Task: estimate the DFT-PBEsol result for hexagonal V$_2$N (+0.5% [11$\bar{2}$0] uniaxial strain).
Answer: average volume per atom 10.3 Å^3/atom

Task: estimate the DFT-PBEsol result for Li2SnGa2As [P3m1].
Answer: average volume per atom 19.0 Å^3/atom

When AuGa2 (Fm-3m) is measured, the volume is 18.57 Å³/atom (diffraction).
Q: What does DFT-PBEsol give for fluorite-type AuGa$_2$?
A: The average volume per atom is 18.8 Å^3/atom.

Q: What does GFN1-xTB (tight binding) give for ordered Sn$_{0.5}$Si$_{1.5}$GeC [Cm, no. 8] (+1% [001] uniaxial strain)?
A: The average volume per atom is 17.1 Å^3/atom.

Q: What does PET-OMAD-S (machine-learned potential) give for O6 Pb1 Sn1 Ti1 Zr1 [Imm2, no. 44] (-2.4% (001) biaxial strain)?
A: The average volume per atom is 13.4 Å^3/atom.

Experiment gives Au (Fm-3m) a volume of 16.88 Å³/atom (293 K, diffraction).
Q: What does DFT (LDA) give for bcc Au?
A: The average volume per atom is 16.7 Å^3/atom.

Q: What does SevenNet-0 (machine-learned potential) give for La2GeSiO7 [Cm]?
A: The average volume per atom is 15.6 Å^3/atom.

Task: estimate the DFT-PBEsol result for In4GaAsSb4 [R-3m] (at 0.5 GPa).
Answer: average volume per atom 25.4 Å^3/atom